DFT results

crystal	symmetry	case	expt.	method	remark	result
Bi₂Ca₃Sb	#162	neutral Bi monovacancy (V_Bi), 36 atoms per supercell, pure elements as reference	-	r2SCAN	doubtful	formation enthalpy 0.80 eV
Co₅Ru₃Si₈	#146	-	-	PBEsol+DMFT	-	maximum dynamically screened moment of a d shell in the paramagnetic state 0.308 Bohr magnetons; maximum short-time (τ = 0) d-shell moment 1.399 Bohr magnetons
Y2Sc2GaN5	R-3m	Pb substituting for Sc, 1 in 6	-	PBEsol	-	substitution energy 6.62 eV
Rb3CrH6	Fm-3m	neutral Cr vacancy, 40-atom cell, from the pure elements	-	PBEsol	-	formation enthalpy 2.35 eV
LaO₂ (010)	#38	t_film = 3.7 Å	-	LDA	-	computed direct gap E_g,dir 2.521 eV
BeNaP (100)	#129	t_film = 9.4 Å	-	r²SCAN+D4	-	E_vac − E_CBM 2.22 eV
Sn₂Pd₄YMg (10-10)	#166	t_film = 4.0 Å	-	HSE06	doubtful: it includes the strain energy of another functional's geometry	surface energy per unit area 1.17 J m-2
HfZr3O	R-3m	Se substituting for O, 1 in 7	-	r2SCAN	-	density of states within about 0.4 eV of the Fermi energy 0.715 states/eV per atom
CuKCs₂F₆ double perovskite	-	O dopant on a F site (O_F), on 1 of 24 sublattice sites	-	N12	doubtful	computed largest spacing between adjacent energy levels near the Fermi level 0.548 eV
NbZrTe₄	#12	atomically thin sheet, 2 layers thick	-	HSE06+D3(BJ)	-	density of states within about 0.2 eV of the Fermi energy 0.451 states/eV per atom
Ir₅Ru₄	#139	-	-	PBEsol	-	softest optical mode frequency at q = 0 (negative if unstable) 129.1 cm-1
SnIn₂SrO₆	#146	Rb dopant on a Sr site (Rb_Sr), on 1 of 4 sublattice sites	-	optB88-vdW	doubtful: it includes the strain energy of another functional's geometry	substitution energy 5.30 eV
AlZnAsSe (11-20)	#160	t_film = 4.0 Å	-	HSE06	-	computed E_gap 3.36 eV
Mo₃Ni₂O₈	#186	-	ordered moment = 1.47 μB (hexagonal, polar honeycomb M2Mo3O8 type, single crystal, for Ni, 2 K, single-crystal neutron diffraction)	r²SCAN+rVV10	-	largest local spin magnetic moment μ_spin 1.663 Bohr magnetons
rutile ruthenia	-	Ag dopant on a Ru site (Ag_Ru), on 1 of 8 sublattice sites	-	HSE06	-	substitution energy 4.37 eV
Pt₂MgSi₂	#12	neutral Pt-on-Mg antisite (Pt_Mg), supercell of 30 atoms	-	r2SCAN	-	density of states within about 0.4 eV of the Fermi energy 0.280 states/eV per atom
1T-HfTe2	P-3m1	Ni substituting for Hf, 1 in 9	-	SevenNet-l3i5 (machine-learned potential)	doubtful: it includes the strain energy of another functional's geometry	substitution energy 2.47 eV
GaAuSe₂ (101)	#121	t_film = 15.4 Å	-	HSE06	-	E_vac − E_CBM 4.20 eV
Nb5Te4	I4/m	(101) surface, 13.7 Å film	-	r2SCAN	-	density of states within about 0.2 eV of the Fermi energy 0.539 states/eV per atom
Ag3PSe4	Pmn21	Ir substituting for P, 1 in 4	-	PBEsol	-	substitution energy 1.42 eV
CuPtZr₄	#123	-	-	PBEsol	-	formation energy -0.42 eV/atom
Cd₂SPo	#122	-	-	PET-MAD-S 1.6 (machine-learned potential)	without LO-TO splitting	top zone-centre optical mode 255 cm-1
RhAsP	P21	(001) surface, 13.7 Å film	-	r2SCAN	-	surface energy per unit area 1.19 J m-2
CoNa₄O₄	#2	neutral O monovacancy (V_O) (site 3 of 4), supercell of 36 atoms	-	HSE06	not the ground state	computed largest spacing between adjacent energy levels near the Fermi level 1.532 eV; computed gap between the highest occupied and lowest unoccupied levels 0.000 eV; total magnetization of the cell 18 Bohr magnetons; largest local spin magnetic moment μ_spin 3.178 Bohr magnetons
Sn₃In₂Ni₆Sb	#25	-	-	vdW-DF2	-	cell volume per atom 19.5 Å³/atom
ZnKP	-	(11-20)-cut slab, thickness t ≈ 10 Å (ordered-cell indices), Rb substitution at the outermost K sites	-	r2SCAN	-	E_vac − E_CBM 2.01 eV
Ti3Co2Cu	P-3m1	-	-	SevenNet-l3i5 (machine-learned potential)	-	cell volume per atom 13.3 Å³/atom
CuAg₂Co₂	-	(001)-cut slab, thickness t ≈ 11 Å (ordered-cell indices), In substitution at the outermost Ag sites	-	PBEsol+DMFT	-	computed E_gap 0.00 eV
La2Rh2Pd	-	(100) film, about 9 Å thick (on the ordered crystal's own axes)	-	vdW-DF-cx	-	work function Φ 2.64 eV
K2MoO2S2	C2/c	(001) surface, 4.1 Å film	-	HSE06	-	surface energy per unit area 0.12 J m-2
TaW2	C2/m	(001) surface, 6.1 Å film	-	vdW-DF-cx	-	work function Φ 3.47 eV
ScOCl	Pmmn	sheet, 2 layers	-	LDA	-	E_vac − E_CBM 4.37 eV